Computed values

## CuAu-type InMg
TPSS results
density of states within about 0.2 eV of the Fermi energy: 0.397 states/eV per atom

## cubic LiScRhP in F-43m
MS2 results
calculated direct gap E_g,dir: 1.079 eV

## trigonal Bi4S4I3Cl in P3m1
HSE06+D3(BJ) results
calculated energy gap: 2.3 eV

## hexagonal TaRuC in P-62m, at the lattice parameters of ZrRuC
DFT-LDA results
density of states within about 0.2 eV of the Fermi energy: 0.595 states/eV per atom

## Zr2P2O in C2/m, -3% biaxial strain in the (100) plane
DFT-LDA results
remark: doubtful: the result may owe much to the strain of another method's geometry
density of states within about 0.2 eV of the Fermi energy: 0.172 states/eV per atom

## chalcopyrite AgAlSe2 in I-42d
hybrid DFT (HSE06) results
calculated direct gap E_g,dir: 2.320 eV
lab value: band gap = 2.55 eV

## rhombohedral RbSrCaO6I in R3
PBEsol0 results
calculated energy gap: 5.5 eV

## TiRhCu in I4mm
hybrid DFT (HSE06) results
density of states within about 0.2 eV of the Fermi energy: 0.188 states/eV per atom
mean Fermi velocity ⟨v_F⟩: 4.956 10⁵ m/s

## orthorhombic RbAuSe in Cmcm, at the lattice parameters of CsAuSe
hybrid DFT (HSE06) results
calculated direct gap E_g,dir: 2.743 eV

## tetragonal Li2BeSnSe4 in I-4
hybrid DFT (HSE06) results
calculated energy gap: 2.8 eV

## orthorhombic CsCuO2 in Cmcm
DD-r²SCANH results
calculated direct gap E_g,dir: 4.592 eV

## trigonal In3PSb2 in P3m1
PET-OMat-S+D3(BJ) (machine-learned potential) results
frequency of the lowest Γ-point optical mode (negative values denote imaginary frequencies): 16.59 cm-1

## cubic CoPt7 in Fm-3m
EAM (force field) results
longitudinal sound speed in the polycrystalline material: 4.382 km/s
transverse sound velocity v_t of the polycrystalline aggregate: 1.934 km/s
Debye temperature (elastic): 266.5 K

## cubic HfNH in F-43m
AM05 results
calculated energy gap: 1.9 eV

## CaPtGeSi2 in Fmm2
WC results
volume per atom: 18 Å^3/atom

## beta-BaHfP2O8, +0.75% equibiaxial strain in (0001)
MACE-MPA-0 (machine-learned potential) results
volume per atom: 16 Å^3/atom

## Al3InS6 in Cm, +2% biaxial strain in the (001) plane
MACE-MPA-0 (machine-learned potential) results
volume per atom: 27 Å^3/atom

## TaMoZn4 in F-43m
HSE12 results
density of states within about 0.2 eV of the Fermi energy: 0.247 states/eV per atom

## Tb2O2S in P-3m1
SevenNet-0 (machine-learned potential) results
remark: without LO-TO splitting
highest-frequency Γ mode without LO–TO splitting: 445 cm-1

## trigonal ZrSnPtS6 in P3m1, applied [11-20]–[1-100] shear of +1.5%
DFT-LDA results
calculated energy gap: 0.5 eV

## cubic Be4SO3 in P-43m
DFT (PBEsol) results
static dielectric constant κ: 9

## Sc6AlGaSi4 in C2/m, +1.6% biaxial strain in the (001) plane, other dimensions held
DFT (r2SCAN) results
remark: without LO-TO splitting
highest-frequency Γ mode without LO–TO splitting: 377 cm-1

## monoclinic Al3PAsSb in Cm
DFT (r2SCAN) results
ρ_calc: 3.555 g/cm³
average distance from each atom to its closest neighbor: 2.441 angstrom
a-axis lattice constant: 13.54 angstrom
lattice constant b: 4.081 angstrom
cell length c: 5.768 angstrom
cell angle beta (conventional cell): 115.2 °

## rhombohedral InAl3AsSb3 in R3m
DFT-LDA results
calculated direct gap E_g,dir: 0.224 eV

## HP3-SiS2, -1.6% equibiaxial strain in (110)
SOGGA11 results
energy difference ΔE with respect to the unstrained lattice: 2.481 meV per atom
average in-plane normal stress (+ tensile, − compressive): -0.779 GPa

## CaGeS2 in Pm
DFT (PBEsol) results
CBM effective mass: 0.20 m₀

## Cd5ZnSe3Te3 in P3m1
Stillinger-Weber (force field) results
elastic constant C44: 23.39 GPa
Poisson's ratio ν_H in the Hill approximation: 0.284
longitudinal sound speed in the polycrystalline material: 3.783 km/s
transverse sound velocity v_t of the polycrystalline aggregate: 2.078 km/s
Debye temperature (elastic): 222.3 K

## rhombohedral Mg2Zn3Se4Te in R3m, -1.2% [1-100] uniaxial strain
DFT (r2SCAN) results
frequency of the lowest Γ-point optical mode (negative values denote imaginary frequencies): 28.30 cm-1

## AlAsO4 in Cmmm
HSE06+BSE results
refractive index n at 589 nm with electron-hole interaction: 1.954
lab value: AlAsO4 (trigonal, P3121): refractive index = 1.596 (at 589.6 nm)

## tetragonal NiCo2In3 in P4/mmm
HSE12s results
remark: doubtful
frequency of the lowest Γ-point optical mode (negative values denote imaginary frequencies): 67.91 cm-1

## Ba2CaO3 in Immm
DFT-LDA results
volume per atom: 18 Å^3/atom

## Cd3Hg2STe4 in R3m
DFT (PBEsol) results
compression modulus: 44 GPa